Simulation summary

Crystal & Symmetry & Case & observed & Functional & Remark & Result \\
\hline
orthorhombic Pd6AuZn2 & Fmmm & - & - & DFT (r2SCAN) & - & a-axis length 4.080 Å; b 10.66 Å; c lattice constant 12.29 Å; theoretical density 12.01 g/cc; mean nearest-neighbor separation 2.659 Å; smallest interatomic separation 2.646 Å \\
Cd5ZnSe5Te & Pmm2 & neutral Cd vacancy (site 3 of 5), 24-atom cell, from the pure elements & - & optB88-vdW & doubtful: it includes the strain energy of another functional's geometry & formation energy 2.4 eV \\
monoclinic In3NAsSb(010) & Cm & 8.2 Å slab & - & r2SCAN+SOC & - & valence band maximum below the vacuum level 5.0 eV \\
orthorhombic Al2BP3(100) & Imm2 & 5.4 Å slab & - & DFT (r2SCAN) & - & conduction band minimum below the vacuum level 5.1 eV \\
hexagonal SrAl2O4 (strontium monoaluminate) & P6_3 & - & SrAl2O4 (P21): band gap = 6.5 eV & hybrid DFT (HSE06) & - & computed largest gap near E_F 5.820 eV; computed occupied-unoccupied gap 5.820 eV \\
tetragonal ScPd7Ga2 & I4/mmm & Li_Pd defect (4-fold site), dopant: Li, 7.14% & - & MGGAC & - & DOS near E_F (about ±0.4 eV) 0.255 states/eV per atom \\
cubic Rb2MnHgCl6(100) & Fm-3m & 14.4 Å slab & - & DFT (LDA) & not the ground state & valence band maximum below the vacuum level 5.5 eV \\
rhombohedral CsCdN3O6 & R3 & neutral N_i defect, 33-atom supercell, referenced to the pure elements & - & DFT (LDA) & doubtful: it includes the strain energy of another functional's geometry & formation energy 1.8 eV \\
tetragonal Ni2CuZn5 & I4/mmm & Li_Cu defect, on 1 of 4 sublattice sites & - & r2SCAN-L & - & DOS near E_F (about ±0.4 eV) 0.395 states/eV per atom \\
orthorhombic YbBr2 (ytterbium dibromide) & Pbca & (010) slab, 13.5 Å slab & - & DFT-PBEsol & - & surface energy γ 0.4 J m⁻² \\
Ba2MgH6 & Fm-3m & (111) surface, 4.6 Å film & - & TASK & - & valence band maximum below the vacuum level 4.1 eV \\
tetragonal YRh2Sn & I4/mmm & Ga_Sn defect, on 1 of 8 sublattice sites & - & OFR2 & - & DOS near E_F (about ±0.4 eV) 0.423 states/eV per atom \\
orthorhombic Zr2Cu3Al & Fmmm & - & - & DFT-PBEsol & - & E_f -0.3 eV/atom \\
trigonal MgBe2N2(10-11) & P-3m1 & 6.8 Å slab & - & HISS & - & conduction band minimum below the vacuum level 0.9 eV \\
orthorhombic PdNi2B & Cmcm & C_B defect, on 1 of 6 sublattice sites & - & DFT (r2SCAN) & - & a-axis length 2.906 Å; b 8.424 Å; c lattice constant 6.758 Å; average of the 9 shortest interatomic distances from the doping site 2.255 Å; ΔV_atom/V_atom 0.771 % \\
monoclinic Ag2SnSe3 & Cm & neutral V_Se defect (next to 2 Ag and 2 Sn), 36-atom supercell, referenced to the pure elements & - & r2SCAN+D3(BJ)-ATM & - & formation energy 1.8 eV \\
rhombohedral Ca4La & R-3m & - & - & DFT-PBEsol & - & E_f 0.0 eV/atom \\
tetragonal BaPd2PSb & I4/mmm & - & - & DFT (r2SCAN) & - & a-axis length 4.590 Å; c lattice constant 21.12 Å \\
rhombohedral VTa3NbC5 & R3m & - & - & DFT (r2SCAN) & - & E_f -0.7 eV/atom \\
RhCo2NiAl4 & R-3m & - & - & DFT-PBEsol & - & a-axis length 4.071 Å; c lattice constant 19.97 Å; theoretical density 6.735 g/cc; mean nearest-neighbor separation 2.462 Å; smallest interatomic separation 2.454 Å \\
HfZrS3Se & C2/m & sheet, 2 layers & - & rVV10 & - & effective mass of electrons 0.40 m₀ \\
rhombohedral La2ZnCrO6 & R-3 & - & - & DFT (r2SCAN) & - & a-axis length 5.568 Å; c lattice constant 13.28 Å; theoretical density 6.860 g/cc; mean nearest-neighbor separation 2.026 Å; smallest interatomic separation 1.912 Å \\
TaNbSi3C5 & P3m1 & neutral Li interstitial, 40-atom cell, from the pure elements & - & DFT-PBEsol & - & formation energy 0.5 eV \\
orthorhombic Sc2AgAuSn2S8 & Imm2 & - & - & hybrid DFT (HSE06) & - & computed VBM–CBM gap 0.8 eV \\
CaBi2O4 & C2/m & Zr substituting for Bi, 1 in 8 & - & r2SCAN+rVV10 & doubtful & M_tot per cell 0.333 Bohr magnetons; maximum spin magnetic moment on a single atom 0.023 Bohr magnetons \\
MoPt3 & Pmmm & (110) surface, 9.0 Å film & - & r2SCAN+SOC & doubtful: it includes the strain energy of another functional's geometry & surface energy γ 1.9 J m⁻² \\
orthorhombic Cd2Zn3O5 & Imm2 & Al_Zn defect (site 1 of 2), on 1 of 9 sublattice sites & - & DFT-PBEsol & - & substitution energy E_sub -3.6 eV \\
Ru6GeSi5 & Pmmm & Ag substituting for Ru (14-fold site), 1 in 12 & - & hybrid DFT (HSE06) & - & substitution energy E_sub 4.4 eV \\
tetragonal Ti4Zr2CoRh5 & I4/mmm & - & - & DFT-PBEsol & - & computed VBM–CBM gap 0.0 eV \\
trigonal ZrSnPt2S8 & P3m1 & neutral Li_i defect, 36-atom simulation cell & - & r2SCAN+rVV10 & - & computed largest gap near E_F 0.274 eV; computed occupied-unoccupied gap 0.000 eV \\
monoclinic MgCd2S2Se & Cm & neutral Mg_i defect, 36-atom simulation cell & - & DD-r2SCANH & - & computed largest gap near E_F 1.351 eV; computed occupied-unoccupied gap 1.302 eV \\
2H-ScCuO2 & - & Mn_Cu defect, on 1 of 8 sublattice sites & undoped ScCuO2 (phase not stated): optical gap = 3.3 eV & RS-DDH & doubtful & computed largest gap near E_F 1.391 eV \\